At the SevenNet-l3i5 (machine-learned potential) level, ordered Cd0.5Zn0.5O (P3m1) shows a compression modulus of 110 GPa. At the r²SCAN level, wurtzite SiGe (P63mc) (remark: doubtful: it includes the strain energy of another functional's geometry) shows a ΔH_f of 0.04 eV per atom. According to PBE+D3(BJ), 1T-TiSe2 (P-3m1) has a crystal density of 5.548 g/cc, an avg. NN distance r_NN of 2.541 Å, a lattice parameter a of 3.482 Å, a unit cell dimension c of 5.867 Å and a mean Ti-site bond distance (CN = 6) of 2.541 Å. Measurements on TiSe2 (P-3m1) find a density of 5.26 g/cm³ (hexagonal) and a = 3.53 Å (hexagonal). At the GGA-PBEsol level, hexagonal close-packed Ca (unrelaxed symmetry: Cmcm) shows an atomic volume of 40.8 Å3/atom. In the lab, Ca (Fm-3m) shows a volume of 43.93 Å³/atom (298 K, diffraction). According to RPBE, Co3ZnN (Pm-3m) (spin-restricted) has a density of electronic states g(E) within roughly 0.4 eV on either side of the Fermi level of 1.242 states/eV per atom. According to PET-OMat-S (machine-learned potential), ordered Ge1.5Si1.5N4 (R3) (-0.8% biaxial strain parallel to (10-10)) has an atomic volume of 10.6 Å3/atom. According to PET-MAD-S 1.6 (machine-learned potential), ordered Hf0.75Zr0.25N (Cmmm) has an atomic volume of 11.8 Å3/atom. According to GGA-PBEsol, V6O7F5 (Amm2) (Amm2-type order, 43% pairs of dissimilar atoms) has a crystal density of 4.505 g/cc, an avg. NN distance r_NN of 1.909 Å, a lattice parameter a of 8.914 Å, a cell parameter along the b axis of 6.442 Å and a unit cell dimension c of 6.580 Å. At the GGA-PBEsol level, Ba4Ti3O10 (Cmce) (under 9 GPa) shows a calculated E_g^dir of 1.936 eV. At the PBEsol0 level, ordered Cd0.5Zn0.5Te (P3m1) shows a calculated energy band gap of 2.04 eV. At the GGA-PBEsol level, BaSrNb2O6 (P4/mmm) shows a density of states at the Fermi level of 0.247 states/eV per atom. At the LDA level, ordered SnS0.5Se0.5 (Amm2) (fixed Pb2SSe cell) shows a calculated E_g^dir of 0.740 eV.